Computed values

1. Sr2SnFeO6 in Fm-3m: r²SCAN (remark: doubtful) net magnetic moment μ 0.4 μB per atom
2. FeMn2SO7 in Cm: r²SCAN net magnetic moment μ 1.3 μB per atom
3. AuNi in P4/mmm, #123, AFM stacking of FM (001) layers: PBE (remark: doubtful) net magnetic moment μ 0.0 μB per atom
4. MoCrGe2S2 in P2/m, +3% biaxial strain in the (001) plane, other dimensions held: PBEsol net magnetic moment μ 0.0 μB per atom
5. silver iron oxide (AgFeO₂) in R-3m, #166, +1.5% uniaxial strain parallel to [1-100]: PBEsol net magnetic moment μ 0.3 μB per atom
6. L21 FeCo₂Si: WC net magnetic moment μ 1.3 μB per atom; vs measured: saturation moment per atom = 1.5 μB (L2_1, 5 K, bulk, prepared at 1000 C)
7. CaMn2Pb2 in I4/mmm, spins alternating (100) planes: LDA (VWN) net magnetic moment μ 0.0 μB per atom
8. Sn₂V in P6₄22, #181, +1.2% uniaxial strain parallel to [0001]: PBEsol net magnetic moment μ 0.2 μB per atom
9. barium iron tantalate (Ba₂FeTaO₆) in P4/mmm, #123: LDA+U (remark: not the ground state) net magnetic moment μ 0.5 μB per atom
10. MnCuSeTe in Fmm2, #42: rev-vdW-DF2 (remark: not the ground state) net magnetic moment μ 0.0 μB per atom
11. VWS₃Se in P3m1, #156, +3% uniaxial strain parallel to [11-20]: PBE+D3(BJ) net magnetic moment μ 0.1 μB per atom
12. Co₆Fe₅Ti in P2/m, #10: LDA net magnetic moment μ 1.8 μB per atom
13. Co₂EuSi₂ in I4/mmm, #139, -1% biaxial strain parallel to (001): PBE net magnetic moment μ 1.4 μB per atom
14. FeMn₂O₃ in P-3m1, #164: HSE06 net magnetic moment μ 0.0 μB per atom
15. CrTeO₄F in C2/c, #15: r²SCAN net magnetic moment μ 0.0 μB per atom
16. L10 iron palladium: PBE net magnetic moment μ 1.6 μB per atom; vs measured: Fe0.5Pd0.5 (alloy, Fm-3m): saturation moment per atom = 1.604 μB
17. Ni₇Co₂Fe₂Cu in P-4m2, #115, strained +3.38% in shear between [110] and [001]: r²SCAN net magnetic moment μ 1.2 μB per atom
18. titanium(III) bromide (TiBr₃), ultrathin sheet, biaxial in-plane strain ε = +1.5%: HSE06 net magnetic moment μ 0.2 μB per atom
19. FeCdTe₃O₈ in C2, #5: r²SCAN net magnetic moment μ 0.0 μB per atom
20. MnCdSe₂ in Cm, #8: LDA net magnetic moment μ 0.0 μB per atom
21. AuMn in Pm-3m, #221, +1% uniaxial strain parallel to [001]: vdW-DF net magnetic moment μ 0.0 μB per atom
22. NiPtFeMn in Pmmm, #47: r2SCAN+rVV10 net magnetic moment μ 0.0 μB per atom
23. Y3Ni8B6 in Fmmm: PBE net magnetic moment μ 0.0 μB per atom
24. SbFeO₃ in R3c, #161: PBE net magnetic moment μ 0.0 μB per atom
25. CoNa₅SO₂ in P4/mmm, #123, (001)-plane biaxial strain: -1.5%, cell clamped out of plane: vdW-DF-cx net magnetic moment μ 0.2 μB per atom
26. TiAl3-type Pd₃V: PBE (remark: not the ground state) net magnetic moment μ 0.1 μB per atom
27. Al₂NiCo in P4/mmm, #123: revTPSS net magnetic moment μ 0.2 μB per atom
28. CsRbMnH6 in F-43m: SCAN net magnetic moment μ 0.3 μB per atom
29. CoTl₂Na₃O₄ in Pmn2₁, #31: PBE+U net magnetic moment μ 0.4 μB per atom
30. MnB₂O₄F in P3₂, #145: PBE+U net magnetic moment μ 0.5 μB per atom
31. FeAuTe₂ in P-3m1, #164: r²SCAN net magnetic moment μ 0.0 μB per atom
32. FeNiF4 in Cmmm: LDA+U (remark: doubtful: the cell isn't fully relaxed) net magnetic moment μ 1.0 μB per atom